{"formula": "strontianite (strontium carbonate)", "sg": "Pnma, No. 62", "xc": "PBE+D3", "C33 [GPa]": 102, "C44 [GPa]": 35.5, "C66 [GPa]": 25.3}
{"formula": "Li2SiO3", "sg": "Cmc21", "case": "on the r2SCAN structure", "xc": "G0W0 and the Bethe-Salpeter equation, for the lowest exciton, which may be dark or indirect", "remark": "estimated for the indirect exciton, with the direct one at 8.12 eV", "computed Eg (optical) [eV]": 7.77}
{"formula": "tetragonal diiron boride", "measured": "volume 9.24 Å³/atom (diffraction)", "xc": "optB88-vdW", "mean atomic volume [Å³ per atom]": 9.0}
{"formula": "orthorhombic CsSnI₃ (cesium tin triiodide)", "sg": "Pnma, No. 62", "measured": "volume 43.59 Å³/atom (300 K, diffraction)", "xc": "LAK", "remark": "it relaxed far from the starting structure", "mean atomic volume [Å³ per atom]": 48.7}
{"formula": "C15 YIr₂", "measured": "volume 17.58 Å³/atom (diffraction)", "xc": "rev-vdW-DF2", "mean atomic volume [Å³ per atom]": 17.9}
{"formula": "trigonal intermetallic Pt₂Al₃", "sg": "P3̄m1, No. 164", "measured": "a = 4.207, c = 5.173 Å (Ni2Al3 type, powder XRD with LaB6 standard)", "xc": "HSEsol", "unit-cell parameter a [Å]": 4.198, "c-axis length [Å]": 5.130}
{"formula": "niobium tin carbide MAX phase", "measured": "bulk modulus 180 GPa (MAX phase)", "xc": "GGA-PBEsol", "incompressibility [GPa]": 178}
{"formula": "cubic DyAs (dysprosium arsenide)", "sg": "Fm3̄m, No. 225", "xc": "PBE+D3", "remark": "4f levels left out", "computed energy gap [eV]": 0.00}
{"formula": "monoclinic double perovskite Sr₂YbNbO₆", "xc": "r2SCAN+rVV10", "total magnetic moment per atom [μ_B/atom]": 0.10}
{"formula": "Ba₆Ge₂₅ clathrate", "measured": "Debye temperature 240 K (type-IX clathrate, heat capacity)", "xc": "GGA-PBE", "longitudinal wave velocity vl [km/s]": 3.47, "transverse sound velocity [km/s]": 1.94, "θ_Debye [K]": 216}
{"formula": "monoclinic Sn₂P₂Se₆ (tin selenohypodiphosphate)", "sg": "P2₁/c, No. 14", "xc": "PBE+D3", "ΔHf [eV per atom]": -0.26}
{"formula": "La4Ni3O10", "sg": "Cmce", "measured": "a = 5.413, b = 27.96, c = 5.462 Å (diffraction, on the paper's own axes)", "xc": "B3LYP", "unit-cell parameter a [Å]": 5.461, "cell length b [Å]": 28.259, "c-axis length [Å]": 5.579}
{"formula": "Sr2Co2O5", "sg": "Ima2", "xc": "r2SCAN meta-GGA", "ΔHf [eV per atom]": -2.10}
{"formula": "rhombohedral K₂Ca(CO₃)₂", "sg": "R3̄m, No. 166", "xc": "vdW-DF3-opt2", "orientation-averaged shear modulus G [GPa]": 23.3, "polycrystalline elastic modulus E [GPa]": 61.0, "isotropic Poisson's ratio": 0.311, "C11 [GPa]": 130, "C12 [GPa]": 42.9, "C13 [GPa]": 33.3}
{"formula": "defect chalcopyrite mercury thiogallate", "measured": "a = 5.511, c = 10.239 Å (CdGa2S4 type)", "xc": "HSE06 hybrid DFT", "unit-cell parameter a [Å]": 5.597, "c-axis length [Å]": 10.325}
{"formula": "cubic Bi₄Ge₃O₁₂ (BGO)", "sg": "I4̄3d, No. 220", "case": "at the r²SCAN equilibrium geometry", "measured": "band gap 4.1 eV (eulytite, 298 K, approximate)", "xc": "G0W0 from r2SCAN, plus r2SCAN's shift by spin-orbit coupling", "computed smallest direct gap [eV]": 5.21}